Simulation summary

compound; symmetry; case; theory; atomic volume [Å3/atom]; experimental value
Y2Au2Zn; Cmmm; -; rev-vdW-DF2; 22; -
YbHgSn; P63mc; +2% biaxial strain in the (0001) plane; r2SCAN+SOC; 26; -
davemaoite (CaSiO₃); Pm3̄m; (110) plane strained biaxially by +4.5%; CHGNet 0.3.0+D3(BJ) (machine-learned potential); 10; unstrained CaSiO3 (P-1): volume 13.26 Å³/atom (diffraction)
Pd₂AuCu₂; C2/m; -; DFT-r2SCAN; 14; -
orthorhombic TiNiSi; -; -; DFT-PBEsol; 13; volume 13.19 Å³/atom (diffraction)
Si3C; P31m; -; DFT-r2SCAN; 15; -
CdAt₂; P4₂/nmc; -; r2SCAN+D4+SOC; 45; -
Th₂N₂Se; P3̄m1; +2% [11̄00] uniaxial strain; DFT-r2SCAN; 20; -
Y₄AsBiSb₂; Cmmm; -; optB88-vdW; 29; -
BaScZn4; Pmmm; -; DFT-HSE06; 22; -
ScNiC₂; Amm2; -; SG4; 10; -
PbSi3; C2/m; -; DFT (LDA); 23; -
CoPtSe₄; P2/m; +1.5% [010] uniaxial strain; rVV10; 20; -
SbNTe; P2₁/c; -; HSE06+D3(BJ); 32; -
CuC₂NH₂Br; P1̄; (010) plane strained biaxially by -1.2%; r2SCAN+D3(BJ); 13; unstrained CuC2NH2Br (P-1): volume 13.89 Å³/atom (120 K, diffraction)
HgInGaTe₄; I4̄; -; DFT-HSE06; 34; -
RbKSSe; P3m1; -; DFT-PBEsol; 33; -
CdGa₂O₄; P4̄2m; -; DFT-r2SCAN; 14; -
Li3TaO4; I-42m; -; DFT-HSE06; 11; Li3TaO4 (C2/c): volume 9.39 Å³/atom (diffraction)
Ca₂ScAg₃; P4/mmm; -; PET-OMat-S (machine-learned potential); 24; -
VB₃; R3̄m; -; DFT-HSE06; 8; -
CdZnSn₂As₄; I4̄; external pressure of 3 GPa; MACE-MPA-0 (machine-learned potential); 26; -
SrGe₅Te₆; C2/m; -; DFT-PBEsol; 28; -
LaAgSi; I4₁md; -; DFT-PBEsol; 23; -